Simulation summary

According to PBEsol, CuMg in Pm-3m (strained +1.5% in shear between [001] and [110]) has a density of states within about 0.2 eV of the Fermi level of 0.290 states/eV per atom, a mean Fermi velocity of 11.56 10⁵ m/s, an energy relative to the unstrained cell of 0.622 meV/atom and a shear stress of 0.958 GPa.
According to PBE, Nb4Cr2Ga5 in Ibam has an energy of formation of -0.2 eV/atom.
At the PET-OMat-S (machine-learned potential) level, Pd2Pt6GeSi7 in Pm shows an energy of formation of -0.6 eV/atom.
At the PBEsol level, CSi7 in P3m1 (at 1.5 GPa) shows a computed band gap of 0.0 eV.
According to PBE, CrTa in Cmmm has a bulk modulus of 209 GPa.
At the r2SCAN level, AuCu3Sn4 in Pmma (biaxially strained by +2% in the (001) plane) shows a lattice constant a of 5.339 Å, a lattice constant b of 4.259 Å, a lattice constant c of 14.26 Å, a density of 8.835 g/cm³, a mean distance to the nearest neighbour of 2.686 Å and a shortest distance from Au to its first shell of neighbours of 2.670 Å.
At the r2SCAN level, Nb2Cu in P4/mmm (on the lattice of Ga2Cu) shows a density of states within about 0.2 eV of the Fermi level of 0.610 states/eV per atom and a mean Fermi velocity of 5.007 10⁵ m/s.
At the PBEsol level, Ca2ZrPtO6 in C2/m shows a hole mass (harmonic mean over directions) of 2.713 m_e.
According to PET-OMAD-S (machine-learned potential), NaLiC2 in Imm2 (biaxially strained by +3% in the (010) plane) (remark: without LO-TO splitting) has a top optical phonon of 1870 cm-1.
Measurements on Ag (Fm-3m) find a density of 10524 kg/m³ (293 K). According to PBEsol, Ag in I4/mmm has a density of 10.67 g/cm³, a mean distance to the nearest neighbour of 2.803 Å, a lattice constant a of 3.359 Å, a lattice constant c of 2.976 Å and a shortest distance from Ag to another atom of 2.803 Å.
Experiment gives CoB (Pnma) a volume of 7.86 Å³/atom (diffraction). According to CHGNet 0.3.0 (machine-learned potential), CoB in Pnma has a volume of 8 Å³/atom.
At the PBE level, Cu2SiO4 in I4_1/amd (biaxially strained by +2.4% in the (001) plane) shows a volume of 11 Å³/atom.
At the CHGNet 0.3.0 (machine-learned potential) level, CdMnTe2 in Cm shows a volume of 34 Å³/atom.
At the PBE level, Na3OI in Pm-3m (biaxially strained by +1.2% in the (001) plane) shows an energy relative to the unstrained cell of 0.993 meV/atom and a mean in-plane stress, positive in tension of 0.669 GPa.
At the SevenNet-0+D3(BJ) (machine-learned potential) level, Hg2ZnTe3 in C2 (remark: doubtful: it relaxed to a cell whose proportions differ from the given one's by over 8%) shows a lowest optical phonon at the zone centre (negative if imaginary) of 12.79 cm⁻¹.
At the PBEsol level, CdMg3O4 in Cm shows a volume of 13 Å³/atom.
According to PBE+D4, CsP2BiSe6 in P21 has a hole mass (harmonic mean over directions) of 1.628 m_e.
At the PBE level, SrTi2HfO6 in R32 shows a density of states within about 0.2 eV of the Fermi level of 0.388 states/eV per atom, a spin polarisation near the Fermi level of 54.50 % and a largest spin moment on one atom of 0.663 μB.
According to PBEsol, a 2D sheet of MnFeP2Se6 (remark: doubtful: the run may have ended in a false, metastable or unconverged electronic or spin state) has a density of states within about 0.2 eV of the Fermi level of 0.720 states/eV per atom and a spin polarisation near the Fermi level of -6.88 %.
According to rigid-ion Morse (force field), BaSrZr2O6 in Fm-3m (strained +3.38% in shear between [110] and [001]) has an energy relative to the unstrained cell of 4.038 meV/atom and a shear stress of 2.626 GPa.
According to GFN1-xTB (tight binding), Sn3Ge4Si3 in Cm (-1.6% biaxial strain in the (100) plane) has an energy relative to the unstrained cell of 4.802 meV/atom and a mean in-plane stress, positive in tension of -1.846 GPa.
In experiments on unstrained Ta2O5 (Amm2), the band gap is 4.0 eV (powder, diffuse reflectance). According to HSE06@PBE, tantalum(V) oxide (Ta2O5) in Cmmm (biaxially strained by +2% in the (100) plane) has a computed smallest direct gap of 4.458 eV.
According to r2SCAN, a 2D sheet of GeSc2Se2Te2 (remark: doubtful) has an electron affinity of 5.1 eV.
At the PBE+U level, Fe2V2O7 in Fdd2 shows a lattice constant a of 8.865 Å, a lattice constant b of 20.39 Å and a lattice constant c of 6.827 Å.
Experiment gives MgNb2O6 (Pbcn) a formation enthalpy of -2576 kJ/mol, or -2.966 eV/atom (powder, DSC heat of reaction of MgO with Nb2O5). At the PBE level, magnesium niobate (MgNb2O6) in Cmmm shows an energy of formation of -2.7 eV/atom.
According to HSE06, Al4TeSeS2 in P3m1 has a computed band gap of 0.9 eV.
According to HSE06, ZrSSe in P3m1 has a computed smallest direct gap of 1.956 eV.
According to PBE, NaLiNb2O6 in R3 has a lattice constant a of 5.324 Å, a lattice constant c of 15.11 Å, a density of 4.185 g/cm³ and a mean distance to the nearest neighbour of 1.972 Å.
At the PBEsol level, W2Mo2S7Se in P3m1 (+1% biaxial strain in the (0001) plane) shows a hole mass (harmonic mean over directions) of 0.777 m_e.
At the optB88-vdW level, TiReS2Se2 in R3m shows a volume of 20 Å³/atom.
At the LAK level, LaMnCo in Imma (+3% biaxial strain in the (001) plane) shows a net moment of 1.3 μB/atom.
According to LDA, GeSiS2Se2 in C2 (remark: without LO-TO splitting) has a top optical phonon of 516 cm-1.